r²SCAN+rVV10 run on clinopyroxene ZnSiO₃ (remark: without LO-TO splitting) finished: top zone-centre optical mode = 1059 1/cm
r2SCAN run on pyrite-type SiN₂ (remark: without LO-TO splitting) finished: top zone-centre optical mode = 1020 1/cm
r2SCAN run on barium copper oxide BaCu₂O₄ (space group I4₁/a) (remark: without LO-TO splitting) finished: top zone-centre optical mode = 675 1/cm
r2SCAN run on TlHClF (space group Ima2) (remark: without LO-TO splitting) finished: top zone-centre optical mode = 2864 1/cm
r2SCAN run on CoTaO4 (space group P2/c) (remark: without LO-TO splitting) finished: top zone-centre optical mode = 822 1/cm
HSE06 run on BiCO₃F (space group Fdd2) (remark: without LO-TO splitting) finished: top zone-centre optical mode = 1583 1/cm
r2SCAN run on bismuth copper sulfide BiCuS₂ (space group Cmc2₁) (remark: without LO-TO splitting) finished: top zone-centre optical mode = 320 1/cm
r2SCAN run on lithium thulium oxide LiTmO₂ (space group I4₁/amd) (remark: without LO-TO splitting) finished: top zone-centre optical mode = 526 1/cm
r²SCAN+rVV10 run on LaRa₂I₂Br₅ (space group P2₁/m) (remark: without LO-TO splitting) finished: top zone-centre optical mode = 146 1/cm
r²SCAN+rVV10 run on BaSbO₃ (space group R-3) (remark: without LO-TO splitting) finished: top zone-centre optical mode = 613 1/cm [lab value: BaSbO3 (breathing-distorted cubic perovskite, Fm-3m): highest zone-centre phonon 672 cm⁻¹ (powder, Raman scattering)]
r²SCAN+rVV10 run on lithium thallium iridium chloride LiTl₂IrCl₆ (space group P-3m1) (remark: without LO-TO splitting) finished: top zone-centre optical mode = 354 1/cm
r²SCAN+D4 run on ScOBr (space group Pmmn) (remark: without LO-TO splitting) finished: top zone-centre optical mode = 581 1/cm
HSE06 run on CaBiO2I (space group Cmcm) (remark: without LO-TO splitting) finished: top zone-centre optical mode = 554 1/cm
r2SCAN run on tungsten oxide WO₃ (space group P2₁2₁2₁) (remark: without LO-TO splitting) finished: top zone-centre optical mode = 1005 1/cm
r²SCAN+rVV10 run on zinc-blende CuCl (remark: without LO-TO splitting) finished: top zone-centre optical mode = 167 1/cm [lab value: highest zone-centre phonon 173 cm⁻¹ (single crystal, 80 K, Raman)]
r2SCAN run on CaS₂C₂N₂ (space group P-4m2) (remark: without LO-TO splitting) finished: top zone-centre optical mode = 2063 1/cm
r²SCAN+rVV10 run on AcLaI₂Br₄ (space group Pm) (remark: without LO-TO splitting) finished: top zone-centre optical mode = 150 1/cm
r2SCAN run on Mg2VN3 (space group Cc) (remark: without LO-TO splitting) finished: top zone-centre optical mode = 855 1/cm
r2SCAN run on thorium selenide ThSe₂ (space group P2₁/m) (remark: without LO-TO splitting) finished: top zone-centre optical mode = 187 1/cm
r²SCAN+rVV10 run on PbCsClF₂ (space group Cm) (remark: without LO-TO splitting) finished: top zone-centre optical mode = 181 1/cm
r²SCAN+rVV10 run on zircon-type HfSiO₄ (remark: without LO-TO splitting) finished: top zone-centre optical mode = 1033 1/cm [lab value: highest zone-centre phonon 1022 cm⁻¹ (powder, Raman spectroscopy)]
r2SCAN run on tin rhenium oxide SnRe₂O₉ (space group C2/c) (remark: without LO-TO splitting) finished: top zone-centre optical mode = 1056 1/cm
r2SCAN run on ZnPdC₄N₄ (space group I-4m2) (remark: without LO-TO splitting) finished: top zone-centre optical mode = 2276 1/cm
HSE06 run on Ca3MoO6 (space group P21/c) (remark: without LO-TO splitting) finished: top zone-centre optical mode = 804 1/cm
r2SCAN run on RbHClF (space group R3m) (remark: without LO-TO splitting) finished: top zone-centre optical mode = 2474 1/cm
r2SCAN run on Mg₅Ca₇Te₄O₂₄ (space group P-4) (remark: without LO-TO splitting) finished: top zone-centre optical mode = 764 1/cm
r²SCAN+rVV10 run on vanadium molybdenum oxide V₂Mo₂O₁₁ (space group C2/m) (remark: without LO-TO splitting) finished: top zone-centre optical mode = 1017 1/cm
PBEsol run on Ca2BeGe2O7 (space group P-421m) (remark: without LO-TO splitting) finished: top zone-centre optical mode = 859 1/cm
r²SCAN+rVV10 run on PbICl (space group Pnma) (remark: without LO-TO splitting) finished: top zone-centre optical mode = 186 1/cm
r²SCAN+rVV10 run on Li₂Br₃ClO₄ (space group P2) (remark: without LO-TO splitting) finished: top zone-centre optical mode = 1150 1/cm
r2SCAN run on strontium actinium oxide SrAc₂O₄ (space group I-42d) (remark: without LO-TO splitting) finished: top zone-centre optical mode = 461 1/cm
r²SCAN+rVV10 run on rubidium platinum iodide Rb₂PtI₄ (space group P4/mmm) (remark: without LO-TO splitting) finished: top zone-centre optical mode = 181 1/cm